First-principles data

We ran PBE+D3(BJ) on MoTiS₂Se₂ [P3m1] (under uniaxial strain of -0.5% in the [1-100] direction) and found that its cell volume per atom is 19 A^3/atom.

We ran SevenNet-0 (machine-learned potential) on AlIn₂P₂As [P3m1] and found that its bulk modulus B0 is 59 GPa.

We ran LDA on SnMgO₂ [P4mm] (at 1 GPa) and found that its cell volume per atom is 16 A^3/atom.

We ran PET-OMAD-S (machine-learned potential) on ordered Ba₀.₅Sr₀.₅Ga₅ [P6/mmm] (remark: without LO-TO splitting) and found that its top zone-centre optical mode is 207 cm^-1.

When zinc-blende CdSe [F-43m] is calculated with MACE-MPA-0 (machine-learned potential), the cell volume per atom is 30 A^3/atom. In experiments on CdSe (P63mc), the volume is 28.05 Å³/atom (diffraction).

We ran mBJ on Cd4ZnSe5 [I-4m2] and found that its me* is 0.17 mₑ.

When ordered NbS₁.₅Se₀.₅ [P3m1] is calculated with PBE+D3(BJ), the density of states within about 0.2 eV of the Fermi energy is 0.881 states/eV per atom, the VRH shear modulus G is 18.49 GPa, the Young's modulus E in the Hill approximation is 49.90 GPa, the stiffness matrix element C11 is 171.2 GPa, the stiffness matrix element C12 is 59.93 GPa and the stiffness matrix element C13 is 13.47 GPa.

We ran r²SCAN on Zn₃Mg₃SSe₅ [Cm] ((001) biaxial strain, ε∥ = +2.25%, ε⊥ = 0) and found that its me* is 0.17 mₑ.